Computed values

NbIrSi2 (Pbam) was studied in r²SCAN, where its average volume per atom equals 14 Å³ per atom. Within r²SCAN, Ca2Zr5O12 (P-1) is found to have an average volume per atom of 13 Å³ per atom. Within r²SCAN, Cu11O3 (I-4m2) is found to have an average volume per atom of 12 Å³ per atom. Li4Sr2SbTe2Br (P3m1) was studied in r2SCAN+rVV10, where its average volume per atom equals 28 Å³ per atom. Within r2SCAN+rVV10, Sr2CuZn (P63/mmc) is found to have an average volume per atom of 32 Å³ per atom. Within r²SCAN, LiRh6In5 (P2/m) is found to have an average volume per atom of 16 Å³ per atom. Within r²SCAN, Cu2CdSnSe3S (Cm) is found to have an average volume per atom of 24 Å³ per atom. BeGaAlO4 (R-3) was studied in r²SCAN, where its average volume per atom equals 11 Å³ per atom. Within r2SCAN+rVV10, Sn12Ta5Se22 (P1) is found to have an average volume per atom of 25 Å³ per atom. Within r²SCAN, cubic dizirconium carbide (NM calculation) is found to have an average volume per atom of 17 Å³ per atom. Within r²SCAN, Cs3ReO5 (Cmcm) is found to have an average volume per atom of 22 Å³ per atom. In experiments on GeSe (Pnma), the volume is 22.91 Å³/atom (diffraction). Within r2SCAN+rVV10, α-germanium selenide (Pnma) is found to have an average volume per atom of 24 Å³ per atom. Within r²SCAN, NbVO5 (P4/nmm) is found to have an average volume per atom of 13 Å³ per atom. As measured, PdGe (Pnma) has a volume of 15.75 Å³/atom (diffraction). PdGe (palladium monogermanide) (P4/nmm) was studied in PBEsol, where its average volume per atom equals 15 Å³ per atom. Within r²SCAN, ZnSCl2 (C2) is found to have an average volume per atom of 30 Å³ per atom. As measured, YI3 (R-3) has a volume of 42.23 Å³/atom (293 K, diffraction). YI3 (yttrium iodide) (R-3) (NM calculation) was studied in r2SCAN+rVV10, where its average volume per atom equals 42 Å³ per atom. NaBiTiO4 (Pca21) was studied in r2SCAN+rVV10, where its average volume per atom equals 13 Å³ per atom. Within HSE06, K4Bi3SbO12 (R3) is found to have an average volume per atom of 17 Å³ per atom. CaCu2O4 (I41/a) was studied in HSEsol, where its average volume per atom equals 11 Å³ per atom. In the lab, CuGaCl4 (P-42c) shows a volume of 24.90 Å³/atom (288 K, diffraction). CuGaCl4 (P-43n) was studied in HSE06, where its average volume per atom equals 35 Å³ per atom. ordered W0.5Mo0.5O3 (P21/m) was studied in r2SCAN+rVV10, where its average volume per atom equals 12 Å³ per atom. PtInSi4P3 (P1) was studied in PBEsol, where its average volume per atom equals 18 Å³ per atom. Al6C5 (C2/m) was studied in r²SCAN, where its average volume per atom equals 11 Å³ per atom. Within r2SCAN+U+rVV10, Li2V4O11 (P-1) is found to have an average volume per atom of 15 Å³ per atom.